| Formula | Space group | System | Theory | Remark | Result | experiment |
|---|---|---|---|---|---|---|
| carbon diselenide | P42/mnm | at 2 GPa | HISS | doubtful | directionally averaged hole effective mass (harmonic mean) 0.587 m₀ | - |
| C4H6O2Se2 | P-1 | - | r2SCAN+D3(BJ) | - | directionally averaged hole effective mass (harmonic mean) 3.153 m₀ | - |
| A-type yttrium oxide | - | -3.6% uniaxial strain along [1-100] | mBJ | - | directionally averaged hole effective mass (harmonic mean) 1.196 m₀ | - |
| wurtzite zinc oxide | P63mc | +0.75% shear strain between [11-20] and [1-100] | TASK | - | directionally averaged hole effective mass (harmonic mean) 0.744 m₀ | unstrained ZnO (wurtzite, P63mc): hole mass 0.59 m_e (single value) |
| SrYCuS2Se | Cmcm | - | WC | - | directionally averaged hole effective mass (harmonic mean) 0.546 m₀ | - |
| C6H12N2Te4Sn | C2/c | - | DFT-PBEsol | - | directionally averaged hole effective mass (harmonic mean) 0.818 m₀ | - |
| C13H6S12 | P-1 | at 0.5 GPa | WC | - | directionally averaged hole effective mass (harmonic mean) 1.152 m₀ | - |
| CsPbBr3 | P4/mbm | +2.4% biaxial strain in the (001) plane | DFT-PBEsol | - | directionally averaged hole effective mass (harmonic mean) 0.190 m₀; energy relative to the unstrained structure 4.697 meV per atom; avg. in-plane stress (+ = tension) 0.806 GPa | unstrained CsPbBr3 (Pnma): hole mass 0.24 m_e (single crystal, angle-resolved photoelectron spectroscopy) |
| I6 In2 K1 Y1 | R3 | - | r2SCAN-L | - | directionally averaged hole effective mass (harmonic mean) 1.115 m₀ | - |
| Ga1 In4 N6 Sc1 | P3 | - | DFT-r2SCAN | - | directionally averaged hole effective mass (harmonic mean) 0.504 m₀ | - |
| N2 Se2 Sr5 | C2/m | -3% biaxial strain in the (001) plane | DFT-PBEsol | - | directionally averaged hole effective mass (harmonic mean) 1.589 m₀; energy relative to the unstrained structure 14.73 meV per atom; avg. in-plane stress (+ = tension) -3.055 GPa | - |
| Li2BeSnSe4 | I-4 | at 0.5 GPa | rev-vdW-DF2 | - | directionally averaged hole effective mass (harmonic mean) 0.514 m₀ | - |
| Hf1 O6 Pb2 Zr1 | P4/mmm | - | rSCAN | doubtful | directionally averaged hole effective mass (harmonic mean) 1.641 m₀ | - |
| Cd4 Se7 Te1 Zn4 | Pmm2 | +1.5% shear strain between [001] and [100] | PBEsol+D3 | - | directionally averaged hole effective mass (harmonic mean) 0.194 m₀ | - |
| AlB4N5 | I-4 | +1.5% uniaxial strain along [001] | TASK | - | directionally averaged hole effective mass (harmonic mean) 0.577 m₀ | - |
| Br1 H2 La1 | R-3m | - | DFT (LDA) | - | directionally averaged hole effective mass (harmonic mean) 0.540 m₀ | - |